At the LDA level, Zn on the Bi site (ZnBi) in Bi2Si3O9 (P63/m) (1 in every 4 substituted) shows a calculated largest spacing between adjacent energy levels near the Fermi level of 3.959 eV and a calculated energy separation between the highest filled and lowest empty states of 0.000 eV.

At the HSE06 level, Sr2ZnWO6 (I4/m) shows a calculated largest spacing between adjacent energy levels near the Fermi level of 4.708 eV and a calculated energy separation between the highest filled and lowest empty states of 4.708 eV.

As measured, LaGaO3 (Pnma) has a band gap of 4.4 eV. At the HSE06 level, rhombohedral perovskite LaGaO3 shows a calculated largest spacing between adjacent energy levels near the Fermi level of 5.498 eV and a calculated energy separation between the highest filled and lowest empty states of 5.498 eV.

Measurements on Nb2O5 (phase not stated) find a band gap of 3.4 eV (n-type). At the HSE06 level, Nb2O5 (C2/m) shows a calculated largest spacing between adjacent energy levels near the Fermi level of 4.145 eV and a calculated energy separation between the highest filled and lowest empty states of 4.145 eV.